We ran HSE06@PBE on Ba₂AsCl (R3̄m, no. 166) and found that its theoretical min. direct gap is 1.710 eV.

We ran BLYP on CaGaO (P4/nmm, no. 129) (remark: doubtful: it relaxed to a cell whose proportions differ from the given one's by over 8%) and found that its mean density of states in a window of roughly ±0.2 eV centred on E_F is 0.186 states/eV per atom.

We ran GGA-PBEsol on zinc silicon nitride (ZnSiN₂) (R3m, no. 160) and found that its frequency of the lowest Γ-point optical mode (negative values denote imaginary frequencies) is 163.4 cm⁻¹.

We ran GGA-PBE on fcc calcium and found that its mean density of states in a window of roughly ±0.2 eV centred on E_F is 1.276 states/eV per atom, its mean Fermi velocity ⟨v_F⟩ is 3.663 10⁵ m/s, its intraband plasma frequency ω_p (isotropic average) is 4.154 eV and its ρ_0λ averaged over transport directions is 11.86 10⁻¹⁶ Ω m².

When rock-salt sodium chloride (Fm3̄m, no. 225) is calculated with GGA-PBEsol, the K_0 is 27 GPa. When NaCl (Fm-3m) is measured, the bulk modulus is 24.7 GPa (halite, 298 K, adiabatic, Voigt-Reuss-Hill average).

We ran DFT-LDA on body-centered cubic lithium (-2.25% biaxial strain in (111), no Poisson relaxation) and found that its mean density of states in a window of roughly ±0.2 eV centred on E_F is 0.487 states/eV per atom, its mean Fermi velocity ⟨v_F⟩ is 8.143 10⁵ m/s, its intraband plasma frequency ω_p (isotropic average) is 6.763 eV, its ħω_p,ab is 6.796 eV, its intraband plasma frequency ω_p (E ∥ c) is 6.698 eV and its ρ_0λ averaged over transport directions is 9.126 10⁻¹⁶ Ω m². When unstrained Li (Im-3m) is measured, the plasma energy is 6.4 eV (by fitting optical data) and the plasma energy is 6.4 eV (Drude fit to optical data).

We ran GGA-PBEsol on stishovite (silica) (remark: doubtful) and found that its orientation-averaged phonon thermal conductivity at 300 K is 78.39 W/m·K, its in-plane (⊥ c) lattice thermal conductivity at 300 K is 61.06 W/m·K, its c-axis component of the lattice thermal conductivity tensor at 300 K is 113.1 W/m·K and its orientation-averaged phonon thermal conductivity at 300 K for isotopically pure material is 80.05 W/m·K. In the lab, it shows a thermal conductivity of 80 W/(m K) (single crystal, 295 K, time-domain thermoreflectance).

We ran WC on wurtzite silicon carbide (+3% biaxial strain in (0001), no Poisson relaxation) and found that its theoretical band gap E_g is 2.30 eV. Experimentally, unstrained SiC (2H, P63mc) has a band gap of 3.3 eV.